Ti2MnFeRuCu (P4/nmm, no. 129) by r2SCAN meta-GGA (remark: the magnetic order is undecided) → largest atomic moment 3.71 μB, magnetisation 0.00 T, size of the spin polarisation at Fermi level 0.00 %, lead of parallel spins over the best other order -140 meV per magnetic atom
Pd2InF7 (P-1, no. 2) by r2SCAN meta-GGA → energy of formation -1.96 eV per atom
LaAl2PBr6 (Ccce, no. 68) by r2SCAN+rVV10 → energy of formation -1.44 eV per atom
MgMnTa2Se6 (P1, no. 1) by r2SCAN+rVV10 (remark: the magnetic order is undecided) → net moment 0.21 μB per atom
MgSiO3 (Cmme) by r2SCAN meta-GGA → energy of formation -3.00 eV per atom [experimental value: MgSiO3 (enstatite, Pbca): formation enthalpy = -1549 kJ/mol (298 K)]
MnIrGa2 (I4/mmm, no. 139) by DFT (PBEsol) → volume 13.5 Å³ per atom
TiO2 (P-31m, no. 162) by r2SCAN+U+rVV10 → density 4.35 g/cm³ [experimental value: TiO2 (phase not stated): density = 4.26 g/cm³]
KAgF4 (Cmcm), start: r²SCAN by derived from DFT (r2SCAN) → band gap of the r2SCAN run from which G0W0 starts 2.49 eV
Fe3RhO6 (R3, no. 146) by r2SCAN+U → net moment 0.50 μB per atom
Zn2GaMoO5 (P6_3/mmc, no. 194) by r2SCAN+U → net moment 0.00 μB per atom
NiPd2O3 (Pmm2, no. 25) by r2SCAN+U → energy of formation -0.76 eV per atom
RbAgFeF6 (I-4m2, no. 119) by r2SCAN+U → bulk modulus 61 GPa
Co2TeBr2 (I-4m2, no. 119) by r2SCAN+rVV10 → energy of formation -0.30 eV per atom
SrAcFeTaO6 (P21) by r2SCAN+U → shear modulus 57 GPa, Young's modulus 152 GPa
Na3AgPdPtSe4 (Pmn2_1, no. 31) by r2SCAN+rVV10 → energy of formation -0.75 eV per atom
HgSiSF6 (P-1, no. 2), (101) face by r2SCAN meta-GGA → surface energy 0.13 J/m²
Mn5TeCl9 (P2_12_12, no. 18), transition: Néel by r2SCAN linear response → mean-field Néel temperature by linear response 208 K, Curie-Weiss temperature by linear response -231 K
RbTiCdAs2 (Pmmn, no. 59) by r2SCAN meta-GGA → density 4.77 g/cm³, energy above competing phases 79 meV/atom, cohesive energy 3.12 eV/atom
ZrW2O7 (P-1, no. 2) by r2SCAN+rVV10 → volume 11.8 Å³ per atom
Y2NiSiO6 (P2_1, no. 4) by HSE06 hybrid DFT → theoretical least direct gap 4.36 eV, density 4.90 g/cm³
Sr2Pd6Cu (R-3m, no. 166) by r2SCAN meta-GGA → density 8.60 g/cm³, cohesive energy 3.97 eV/atom, states at Fermi level 0.69 per eV per atom
NiNbF8 (P2_1, no. 4) by r2SCAN+U+rVV10 → theoretical band gap 1.28 eV
Nb4ReZnSi9 (C2, no. 5) by r2SCAN meta-GGA → theoretical band gap 0.00 eV
BiNb2O7 (P2, no. 3) by r2SCAN+rVV10 → density 6.21 g/cm³, energy above competing phases 60 meV/atom, cohesive energy 5.98 eV/atom
MgZr2SnO6 (Pc, no. 7) by r2SCAN+rVV10 → net moment 0.00 μB per atom
Mn2FeSe3 (P4/nmm, no. 129) by r2SCAN meta-GGA → net moment 0.00 μB per atom
orthorhombic La2CuO4 by r2SCAN meta-GGA → volume 13.6 Å³ per atom [experimental value: volume = 13.58 Å³/atom (diffraction)]
YBe[BO3(OH)](OH) (P2_1/c, no. 14) by HSE06 hybrid DFT → theoretical band gap 6.61 eV
Cd2Zn5Fe2S10 (P-4, no. 81) by r2SCAN+rVV10 → bulk modulus 58 GPa
MnRuCu3As (P4/nmm, no. 129) by r2SCAN meta-GGA (remark: the magnetic order is undecided) → largest atomic moment 3.83 μB, magnetisation 0.58 T, size of the spin polarisation at Fermi level 1 %, lead of parallel spins over the best other order 0.0 meV per magnetic atom
HfRu5Cu2 (Pma2, no. 28) by r2SCAN meta-GGA → energy above competing phases 72 meV/atom, states at Fermi level 0.56 per eV per atom
BaLaCoRuO6 (P2_1, no. 4), double counting: fixed, kelvin: 600 by PBEsol+DMFT at 600 K with a fixed double counting, paramagnetic → paramagnet's largest lasting local moment along one axis by DMFT 2.72 μB, largest instantaneous local moment along one axis by DMFT 2.78 μB